1. cubic rhenium(VI) oxide (space group Pm-3m), (001) plane strained biaxially by -2.4%: GGA-PBE (remark: doubtful) average DOS within approximately ±0.2 eV of the Fermi level 0.204 states/eV per atom
2. MoZrTiN3 (space group I4mm): GGA-PBE average DOS within approximately ±0.2 eV of the Fermi level 0.497 states/eV per atom
3. SrRh2 (space group Fd-3m): WC average DOS within approximately ±0.2 eV of the Fermi level 1.129 states/eV per atom
4. rock-salt ZrN (space group Fm-3m): r²SCAN average DOS within approximately ±0.2 eV of the Fermi level 0.324 states/eV per atom, ⟨vF⟩ 10.46 10⁵ m/s, ħω_p (directional average) 8.913 eV, (ρλ)_avg over directions 6.665 10⁻¹⁶ Ω m² [observed: ZrN (Fm-3m): plasma energy = 8.07 eV (film, 295 K, Drude-Lorentz fit to published optical spectra)]
5. antifluorite dimagnesium stannide (space group Fm-3m), +3% biaxial strain in (001), no Poisson relaxation: optB88-vdW average DOS within approximately ±0.2 eV of the Fermi level 0.099 states/eV per atom, elastic strain energy 14.10 meV atom⁻¹, average in-plane stress (σxx + σyy)/2 (tensile > 0) 2.618 GPa
6. B2 cobalt monoaluminide (space group Pm-3m), [001] axis strained uniaxially by +2%: optB86b-vdW average DOS within approximately ±0.2 eV of the Fermi level 0.434 states/eV per atom, ħω_p (directional average) 4.016 eV, ħω_p,ab 3.882 eV, intraband plasma frequency ωp (E ∥ c) 4.271 eV, (ρλ)_avg over directions 16.23 10⁻¹⁶ Ω m², ρλ perpendicular to the c-axis 19.01 10⁻¹⁶ Ω m²
7. Li (space group Im-3m), -1.5% biaxial strain in the (111) plane: GGA-PBE average DOS within approximately ±0.2 eV of the Fermi level 0.479 states/eV per atom, ⟨vF⟩ 8.349 10⁵ m/s, ħω_p (directional average) 6.771 eV, ħω_p,ab 6.800 eV, intraband plasma frequency ωp (E ∥ c) 6.712 eV, (ρλ)_avg over directions 9.278 10⁻¹⁶ Ω m² [observed: unstrained Li (Im-3m): plasma energy = 6.4 eV (by fitting optical data), plasma energy = 6.4 eV (Drude fit to optical data)]
8. beta-Sn (space group I41/amd), +2% biaxial strain in the (001) plane, other dimensions held: PBE+D3(BJ) average DOS within approximately ±0.2 eV of the Fermi level 0.501 states/eV per atom, ⟨vF⟩ 12.44 10⁵ m/s, average in-plane stress (σxx + σyy)/2 (tensile > 0) 2.519 GPa
9. titanium dicarbide (space group P6/mmm): GGA-PBEsol average DOS within approximately ±0.2 eV of the Fermi level 0.343 states/eV per atom, ⟨vF⟩ 4.790 10⁵ m/s
10. TiNb3 (space group P4/mmm): GGA-PBEsol average DOS within approximately ±0.2 eV of the Fermi level 1.685 states/eV per atom, ⟨vF⟩ 3.872 10⁵ m/s, G_Hill 15.65 GPa, polycrystalline Young's modulus (Hill) 45.47 GPa, c11 224.7 GPa, c12 131.1 GPa [observed: Ti0.25Nb0.75 (alloy, Im-3m): Young's modulus = 104 GPa (298 K, dynamic impact)]
11. beryllium (space group P6_3/mmc), under 3 GPa: GGA-PBEsol average DOS within approximately ±0.2 eV of the Fermi level 0.058 states/eV per atom, G_Hill 165.2 GPa, polycrystalline Young's modulus (Hill) 351.4 GPa, c11 336.6 GPa, c12 37.90 GPa, c13 13.99 GPa [observed: Be (P63/mmc) at ambient pressure: shear modulus = 150 GPa (polycrystal), C13 = 14 GPa (single crystal, 298 K, adiabatic); Be (hcp, P63/mmc) at ambient pressure: Young's modulus = 290 GPa (298 K), C11 = 292.3 GPa (single crystal, 298 K); Be (hexagonal, P63/mmc) at ambient pressure: C12 = 27.6 GPa (single crystal, 75 K)]
12. AlB2-type yttrium diboride, under 4 GPa: GGA-PBEsol average DOS within approximately ±0.2 eV of the Fermi level 0.332 states/eV per atom, ⟨vF⟩ 5.969 10⁵ m/s, G_Hill 170.0 GPa, polycrystalline Young's modulus (Hill) 392.0 GPa, c11 408.2 GPa, c12 52.74 GPa